DFT results

Q: What does r2SCAN+rVV10 give for double perovskite LiLa₂RuO₆ (biaxial ε_∥ = +2.4%, (001) plane)?
A: The theoretical band gap E_g is 1.00 eV.

Task: estimate the r2SCAN meta-GGA result for Hf2Zr2SSe7 [P3m1].
Answer: theoretical band gap E_g 0.64 eV

Q: What does HISS give for C₁₈H₁₂N₂Se₂ [P1̄] (remark: doubtful: the result may owe much to the strain of another method's geometry)?
A: The theoretical band gap E_g is 0.00 eV.

Q: What does PBEsol+DMFT give for ScRhGa [Pnma]?
A: The theoretical band gap E_g is 0.00 eV.

Q: What does GLLB-SC give for Tl₆WO₁₂ [R3̄] (applied [112̄0]–[0001] shear of +2.25%)?
A: The theoretical band gap E_g is 1.08 eV.

Task: estimate the HSE06 hybrid DFT result for Pd₂CuIn [P4/mmm] (+2% equibiaxial strain in (110), other strain components zero).
Answer: theoretical band gap E_g 0.00 eV

Task: estimate the PBEsol0 result for Sr₂MnWO₆ [P2₁/c] (biaxial ε_∥ = +1.6%, (100) plane) (remark: not the ground state).
Answer: theoretical band gap E_g 3.38 eV

Task: estimate the GW (G₀W₀@PBEsol) result for In₂SnF₄ [I4/mmm] (lattice fixed to that of In₂PbF₄).
Answer: theoretical band gap E_g 2.20 eV

Task: estimate the GGA-PBEsol result for Al₃N₂As [Cmc2₁] (biaxial ε_∥ = +2.25%, (001) plane).
Answer: theoretical band gap E_g 1.53 eV

Q: What does GGA-PBEsol give for HfV₃O₆ [R3̄] (biaxial ε_∥ = -1.6%, (0001) plane)?
A: The theoretical band gap E_g is 1.10 eV.

Task: estimate the r2SCAN+rVV10 result for Sr₂NiTeO₆ [I4/m] (remark: not the ground state).
Answer: theoretical band gap E_g 1.75 eV
In experiments on Sr2NiTeO6 (C2/m), the band gap is 3.71 eV (powder, 298 K, diffuse reflectance).

Task: estimate the HSE06 hybrid DFT result for macedonite (lead titanium oxide) (applied [110]–[001] shear of +0.75%) (remark: doubtful: the differences between the cells may be largely numerical noise or rounding).
Answer: theoretical band gap E_g 3.21 eV

Q: What does MS-B86bl give for epsilon-molybdic oxide (biaxial ε_∥ = -0.5%, (001) plane)?
A: The theoretical band gap E_g is 2.05 eV.
As measured, unstrained MoO3 (orthorhombic alpha-MoO3, Pnma) has a band gap of 3.2 eV.

Task: estimate the HISS result for Ti7Ni6 [R-3m].
Answer: theoretical band gap E_g 0.00 eV

Q: What does DSH give for C₈H₈I₄ [P2₁/c] (ε_[010] = +2%, uniaxial)?
A: The theoretical band gap E_g is 4.56 eV.

Task: estimate the HSE06 hybrid DFT result for Y₂Pt₂In [P4/mbm] (biaxial ε_∥ = +1.5%, (001) plane).
Answer: theoretical band gap E_g 0.00 eV

Q: What does HSE06 hybrid DFT give for Lu₃CuSnSe₇ [P6₃]?
A: The theoretical band gap E_g is 1.88 eV.

Q: What does GGA-PBEsol give for Fe₆In₂SnPb₃ [Imm2] (remark: not the ground state)?
A: The theoretical band gap E_g is 0.00 eV.

Task: estimate the HISS+SOC result for Ta₄IrCu₃ [Pmmm] (ε_[010] = +0.75%, uniaxial).
Answer: theoretical band gap E_g 0.00 eV

Task: estimate the GGA-PBEsol result for TiNb₃Co₂Si₄ [C2].
Answer: theoretical band gap E_g 0.00 eV

Task: estimate the evGW0@r2SCAN result for C₆H₁₂S₂ [P1̄].
Answer: theoretical band gap E_g 5.33 eV

Q: What does HSE06 hybrid DFT give for SrMoO3 [Imma] (+4.5% shear strain between [100] and [001])?
A: The theoretical band gap E_g is 0.00 eV.

Q: What does HSE06 hybrid DFT give for PdNiCuSb [Pmmm]?
A: The theoretical band gap E_g is 0.00 eV.

Q: What does r2SCAN meta-GGA give for Hg₂Zn₄S₃Se₃ [P3m1]?
A: The theoretical band gap E_g is 0.92 eV.

Task: estimate the r2SCAN meta-GGA result for Ba2MnSe4 [Fmmm] (-3% uniaxial strain along [100]) (remark: not the ground state).
Answer: theoretical band gap E_g 0.00 eV

Q: What does DSH give for gallium chloride [P1̄]?
A: The theoretical band gap E_g is 7.69 eV.

Q: What does DFT-LDA give for rhombohedral LaAlO3 [R-3c] (+4.5% shear strain between [0001] and [11-20])?
A: The theoretical band gap E_g is 3.31 eV.
As measured, unstrained LaAlO3 (R-3c) has a band gap of 5.6 eV (single crystal, optical measurement).

Q: What does PBEsol+DMFT give for Fe₆PtPdNi₂ [P4mm]?
A: The theoretical band gap E_g is 0.00 eV.

Task: estimate the GGA-PBEsol result for La₄Pd₅In [P4/mmm].
Answer: theoretical band gap E_g 0.00 eV

Q: What does M06-HF give for Pb2Mg2SSe3 [P4mm] (at 4.5 GPa)?
A: The theoretical band gap E_g is 5.86 eV.

Task: estimate the rev-vdW-DF2 result for Al₂B₅N₄Sb₃ [R3m].
Answer: theoretical band gap E_g 0.00 eV

Q: What does GGA-PBEsol give for Fe3In [P63/mmc]?
A: The theoretical band gap E_g is 0.00 eV.